Simulation summary

Within SOGGA11, GaNi3 [I4/mmm] ([110] axis strained uniaxially by -1.5%) is found to have a cell volume per atom of 12.3 Å^3/atom.
Within r²SCAN+D4, C10H8N2S2 [P21/c] (pressurized to 1 GPa) is found to have a cell volume per atom of 9.9 Å^3/atom. As measured, C10H8N2S2 (P21/c) at ambient pressure has a volume of 10.94 Å³/atom (153 K, diffraction).
Within PBEsol, La6GePb2 [Amm2] is found to have a cell volume per atom of 31.1 Å^3/atom.
Within PET-OMat-S (machine-learned potential), ZnPt6Sb [P4/mmm] is found to have a cell volume per atom of 16.0 Å^3/atom.
OsBa2P2 [I4/mmm] (pressurized to 3 GPa) was studied in PET-OMat-S (machine-learned potential), where its cell volume per atom equals 29.5 Å^3/atom.
Within MACE-MPA-0 (machine-learned potential), MgInVCl6 [P312] (remark: doubtful: it relaxed to a cell whose proportions differ from the given one's by over 8%) is found to have a cell volume per atom of 28.6 Å^3/atom.
Within MACE-MPA-0 (machine-learned potential), Mg2HfGeO6 [R3] (R3 order with 46% unlike pairs) is found to have a cell volume per atom of 10.9 Å^3/atom.
SiP2O6F2 [P-3] was studied in r²SCAN+D3(BJ), where its cell volume per atom equals 11.2 Å^3/atom.
Cu3ScAl2Se6 [C2] was studied in PET-OMat-S+D3(BJ) (machine-learned potential), where its cell volume per atom equals 20.7 Å^3/atom.
Within r²SCAN+D3(BJ), Al2CF2 [R-3m] is found to have a cell volume per atom of 10.3 Å^3/atom.
Within MACE-MPA-0+D3(BJ) (machine-learned potential), C7H8N4Te [P21] is found to have a cell volume per atom of 11.4 Å^3/atom.
Within rev-vdW-DF2, InSbSSe2 [P3m1] ([11-20] axis strained uniaxially by +1%) is found to have a cell volume per atom of 25.7 Å^3/atom.